Computed values

ScCo3B2 in P6/mmm, without spin polarization by r2SCAN → density 6.72 g/cm³, cohesive energy 5.55 eV/atom, states at Fermi level 0.497 per eV per atom
KScTe2 in I4/mcm by r2SCAN → density 3.93 g/cm³, energy above competing phases 151 meV/atom, cohesive energy 3.69 eV/atom
LiSr5GdMg5O12 in P21/m by HSEsol → density 5.03 g/cm³, energy above competing phases 87 meV/atom
NiHf3S6 in Pnma by r2SCAN → density 6.55 g/cm³, energy above competing phases 28 meV/atom, cohesive energy 5.74 eV/atom
Hf3Au4Sn4 in Cm, (001) surface by r2SCAN (remark: may be polar) → surface energy 1.23 J/m2
Ca6PtGa2 in P-62m by r2SCAN → bulk modulus 36 GPa
TiSi2N4 in P-3m1 by G0W0 from r²SCAN → computed band gap by G0W0 1.69 eV
Ag2ZrCl6 in P4_2/mnm by r²SCAN+rVV10 → volume 25.1 Å³/atom
(01-12)-oriented La2SnO surface in P3_121 by r2SCAN → ionization energy 2.41 eV
CuBe3AlO5 in R-3m by DD-r²SCANH with spin-orbit coupling → computed band gap 4.60 eV
Ni4Zn6Si2H in Fd-3m by r2SCAN → volume 11.8 Å³/atom
LaFe4Sb12 in Im-3 by r2SCAN → shear modulus 63 GPa, Young's modulus 146 GPa; vs experimental value: shear modulus = 57 GPa (skutterudite, 298 K, 99% dense), Young's modulus = 141 GPa (ultrasound and nanoindentation)
(100)-oriented LiAuAl2 surface in Fm-3m by r2SCAN → surface energy 0.53 J/m2
KInSe in Cmcm, neutral missing selenium atom by r²SCAN+rVV10 with the RPA's correction → energy of a vacancy of Se with the RPA's correction 3.20 eV
MnHf3Se7 in C2/m by r²SCAN+rVV10 → net magnetic moment 0.00 μB/atom
PaTa in P4/nmm by r2SCAN → bulk modulus 134 GPa
LaMgCo4 in F-43m by r2SCAN → largest atomic moment 1.65 μB, magnetisation 0.68 T, size of the spin polarisation at Fermi level 77 %
Zr2Bi2N in P-3m1 by r2SCAN → volume 22.5 Å³/atom
Ba2MgPoO6 in Fm-3m by HSE06 → computed least direct gap 2.02 eV
Cs10AgCu4Nb4SbTe20 in C2 by r2SCAN → net magnetic moment 0.00 μB/atom
(10-14)-oriented PbMg2ZrO6 surface in R-3 by r2SCAN → surface energy 1.30 J/m2
Nb4KrF22 in P-1 by r²SCAN+rVV10 → volume 15.6 Å³/atom
rosiaite-type SrSb2O6 by r2SCAN → bulk modulus 102 GPa
Mo14Al11B14 in Cmmm by r2SCAN → formation energy -0.46 eV/atom